BaC2O5 (space group Pc, No. 7) / HSE06 / ΔEf: -2.0 eV per atom
MgSi2O5 (space group P2/c) / r2SCAN / ΔEf: -3.0 eV per atom
AgInTeSe (space group I212121, No. 24) / r2SCAN / ΔEf: -0.4 eV per atom
MgZn4O5 (space group P3m1) / r2SCAN / ΔEf: -1.9 eV per atom
Li8ZrW6N12 (space group C2/m) / r2SCAN / ΔEf: -1.0 eV per atom
Ca4Mn4Sn3Sb (space group P4mm, No. 99) / r2SCAN / ΔEf: -0.6 eV per atom
W5ReC6 (space group P-62m, No. 189) / r2SCAN / ΔEf: -0.2 eV per atom
Rh4Pd4Ge (space group I4/mmm, No. 139) / r2SCAN / ΔEf: 0.0 eV per atom
InSCl (space group Pbca, No. 61) / HSE06 / ΔEf: -0.9 eV per atom
Zn2Re2O9 (space group C2/m) / r2SCAN / ΔEf: -1.7 eV per atom
B17O21N3 (space group C2, No. 5) / HSE06 / ΔEf: -2.3 eV per atom
WCrSi4 (space group P6422, No. 181) / r2SCAN / ΔEf: -0.2 eV per atom
Sn4TeSe3 (space group Pm) / r2SCAN+rVV10 / ΔEf: -0.4 eV per atom
Ba3Mg2As2F4 (space group I4/mmm, No. 139) / r2SCAN / ΔEf: -2.8 eV per atom
IrBe2 (space group I4/mmm, No. 139) / r2SCAN / ΔEf: -0.6 eV per atom
BiInS2 (space group Cmcm, No. 63) / r2SCAN+rVV10 / ΔEf: -0.5 eV per atom
Na7BiMg2HgTeO12 (space group P2) / r2SCAN / ΔEf: -1.7 eV per atom
TaW3O9F3 (space group R3m, No. 160), without spin polarization / r2SCAN / ΔEf: -2.7 eV per atom
MgCdS2 (space group Pmc21) / HSE06 / ΔEf: -1.2 eV per atom
ThSnN (space group P4/nmm, No. 129) / r2SCAN+rVV10 / ΔEf: -1.4 eV per atom
LiNb3O8 (space group P21/c, No. 14) / r2SCANh / ΔEf: -2.9 eV per atom
C14 Ta2Ni3Si / r2SCAN / ΔEf: -0.5 eV per atom
Th2Pt4InSn (space group P-3m1, No. 164) / r2SCAN / ΔEf: -1.1 eV per atom
HfTa4AlGe2 (space group I4/mcm, No. 140) / r2SCAN / ΔEf: -0.4 eV per atom
TlTe (space group R3m) / r2SCAN+rVV10 / ΔEf: -0.1 eV per atom [lab value: TlTe (I4/mcm): formation enthalpy -45 kJ/mol (at 298 K, by electromotive force measurements)]
K3NaZnP14 (space group P1, No. 1) / r2SCAN / ΔEf: -0.4 eV per atom
YZnSn (space group P63/mmc, No. 194) / r2SCAN / ΔEf: -0.7 eV per atom
Sr2ZnTaO6 (space group I4/m, No. 87) / r2SCAN+rVV10 / ΔEf: -2.8 eV per atom
Y8Pt8O27 (space group C2, No. 5) / r2SCAN / ΔEf: -2.2 eV per atom
LiAu2Sb (space group Pmmn, No. 59) / r2SCAN / ΔEf: -0.3 eV per atom
NaAuO2 (space group Cmcm, No. 63) / r2SCAN / ΔEf: -0.9 eV per atom
La3Ge6N11 (space group P4bm, No. 100) / r2SCAN / ΔEf: -0.7 eV per atom